Computed values

compound; space group; system; method; computed bandgap [eV]; experimental value
KInO2; I-42d; -; HSE06 hybrid DFT; 3.13; -
RbAs; P212121; -; an optimally tuned hybrid with spin-orbit coupling; 1.60; -
BaTaO2F3; P21; -; r²SCAN+rVV10; 4.85; -
HfOS; P4/nmm; -; HSE06 hybrid DFT; 1.99; -
YFe(BO3)2; R32; -; r²SCAN+U; 2.76; -
KSbS2; C2/c; -; DD-RSH-CAM with spin-orbit coupling; 2.64; band gap = 1.67 eV (polycrystal, 300 K, database entry flagged as not calculated)
Cs2AuSn2; I-4; -; HSE06 hybrid DFT; 1.49; -
GdRhBe; Pnma; -; DFT (PBE); 0.00; -
BaPbBr4; P2/c; -; r²SCAN+rVV10; 3.83; -
Th4Pa3Tc3; P63mc; -; r2SCAN meta-GGA; 0.00; -
CsLiHgCl4; Ama2; -; HSE06 hybrid DFT; 4.48; -
Li3La3Sb4; I-43d; -; HSE06 with spin-orbit coupling; 0.43; -
BaLaMgTaO6; I-4; start: r²SCAN; GW (G0W0@r²SCAN); 6.61; -
Y7Te8I5; Cm; -; HSE06 hybrid DFT; 1.39; -
Au2MnAl; Fm-3m; -; DFT (PBE); 0.00; -
CaC2 (calcium acetylide); Cmcm; -; HSE06 hybrid DFT; 0.00; -
LaYOSe2; P21/m; -; HSE06 hybrid DFT; 2.65; -
Li2Hg4O3; Fmm2; -; HSE06 hybrid DFT; 1.78; -
Tl2MgCl4; Pbam; -; HSE06 hybrid DFT; 3.64; -
TlBi2O4I; P4/mmm; -; optB86b-vdW; 1.34; -
Ba2SrWO6; R3; -; HSE06 hybrid DFT; 4.75; -
CsGeF5; C2221; -; DFT (PBE); 4.91; -
CsNaV2O6; C2/c; -; HSE06 hybrid DFT; 4.80; -
TlAuCl2; I4/mcm; -; HSE06 hybrid DFT; 1.92; -
tetragonal perovskite lead titanium oxide; -; -; HSE06 hybrid DFT; 3.06; -
Pa2O4S; R-3m; -; r2SCAN meta-GGA; 1.48; -
CaHfO3 (calcium hafnate); R3c; -; an optimally tuned hybrid with spin-orbit coupling; 7.25; -
PbNbS3; Pc; -; DFT (PBEsol); 0.00; PbNbS3 (tetragonal): band gap = 0 eV (a metal, no gap)
Hg2As3Br; C2/c; -; r²SCAN+rVV10; 1.17; -
MgV2O5; Cmcm; -; HSE06 hybrid DFT; 3.82; -
Rb2HgSe2; Ibam; -; HSE06 hybrid DFT; 2.23; -
Mn2Co2RhAs; P-3m1; -; r2SCAN meta-GGA; 0.00; -